Simulation summary

optB88-vdW gives manganese bismuth phosphide (Mn₆Bi₂P) (space group P6̄2m) (ferromagnetic order) a net magnetic moment μ of 1.7 μ_B/atom.
DFT-PBEsol predicts that the Mg-Ti-Ag compound Mg₄TiAg₅ (space group P4/mmm) has a net magnetic moment μ of 0.1 μ_B/atom.
DFT (LDA) predicts that the Cr-Au compound CrAu₃ (space group Pm3̄m) (parallel spin alignment) has a net magnetic moment μ of 1.1 μ_B/atom.
DFT-PBEsol gives the Mn-Co-Pt-Al compound MnCoPtAl (space group F4̄3m) (ε_biax = +1% in the (110) plane, all other strains zero) a net magnetic moment μ of 1.2 μ_B/atom.
vdW-DF-C09 gives titanium gold arsenide (TiAu₅As) (space group P4/mmm) a net magnetic moment μ of 0.1 μ_B/atom.
When unstrained Co2B (Al2Cu type, I4/mcm) is measured, the saturation moment per atom is 0.507 μB (bulk magnetic measurements). r²SCAN+SOC gives cobalt boride (Co₂B) (space group P6₃/mmc) (lattice parameters set to Pt₂B values) a net magnetic moment μ of 0.9 μ_B/atom.
DFT (r2SCAN) gives the Fe-Mn-In compound FeMn₄In₅ (space group P4/mmm) a net magnetic moment μ of 1.6 μ_B/atom.
rev-vdW-DF2+SOC predicts that Nb2 S2 Se4 V1 (space group P3m1) has a net magnetic moment μ of 0.1 μ_B/atom.
Experimentally, unstrained Ni3Co (alloy, Fm-3m) has a saturation moment per atom of 0.9625 μB (magnetic induction). MS-B86bl predicts that the Ni-Co compound Ni₃Co (space group P6₃/mmc) (ε_biax = +2.4% in the (0001) plane, all other strains zero) (remark: doubtful: the cells may be in different spin or electronic states, so their differences needn't come from the stated change) has a net magnetic moment μ of 1.0 μ_B/atom.
DFT-PBEsol predicts that Ir12FeCo2 (space group I4/m) has a net magnetic moment μ of 0.3 μ_B/atom.
HSEsol predicts that beta-O (space group R3̄m) (+2% (0001) biaxial strain) has a net magnetic moment μ of 1.0 μ_B/atom.
vdW-DF-cx gives TiCr2NbO8 (space group C222) (at 3 GPa) a net magnetic moment μ of 0.4 μ_B/atom.
PBEsol+SOC gives potassium uranium telluride (KU₂Te₆) (space group Immm) a net magnetic moment μ of 0.3 μ_B/atom.
SOGGA predicts that V2Co4PtGeSi4 (space group I4mm) (at 5 GPa) has a net magnetic moment μ of 0.2 μ_B/atom.
DFT (r2SCAN) predicts that Fe8GaP4 (space group I4/m) has a net magnetic moment μ of 1.1 μ_B/atom.
DFT (LDA) predicts that the Sc-Ir-Co compound ScIrCo₂ (space group P4/mmm) (lattice parameters set to ScIrRh₂ values) has a net magnetic moment μ of 0.7 μ_B/atom.
DFT (r2SCAN) gives calcium iron silicide (CaFe₂Si₂) (space group I4/mmm) (-1% [001] uniaxial strain) a net magnetic moment μ of 0.8 μ_B/atom.
DFT (r2SCAN) predicts that the Fe-Co-Ni compound FeCo₃Ni₂ (space group Amm2) has a net magnetic moment μ of 1.6 μ_B/atom.
DFT-PBEsol predicts that hafnium chromium nitride (Hf₃CrN₄) (space group R3̄m) has a net magnetic moment μ of 0.2 μ_B/atom.
DFT (LDA) gives the Np-Co compound NpCo₂ (space group Fd3̄m) (+1.5% (001) biaxial strain) a net magnetic moment μ of 0.6 μ_B/atom.
mBEEF gives the Mo-Co-Ga compound MoCo₄Ga₃ (space group I4/mmm) a net magnetic moment μ of 0.4 μ_B/atom.
DFT (r2SCAN) gives the Mn-Ni compound MnNi₅ (space group P6̄2m) (-0.75% (0001) biaxial strain) a net magnetic moment μ of 1.1 μ_B/atom.
DFT (LDA) gives As1 Gd1 Hg1 O1 (space group P4/nmm) a net magnetic moment μ of 1.8 μ_B/atom.
DFT-PBEsol predicts that the Fe-Co-Ni compound Fe₅Co₂Ni (space group R3m) (ε_biax = +3.6% in the (0001) plane, all other strains zero) has a net magnetic moment μ of 2.2 μ_B/atom.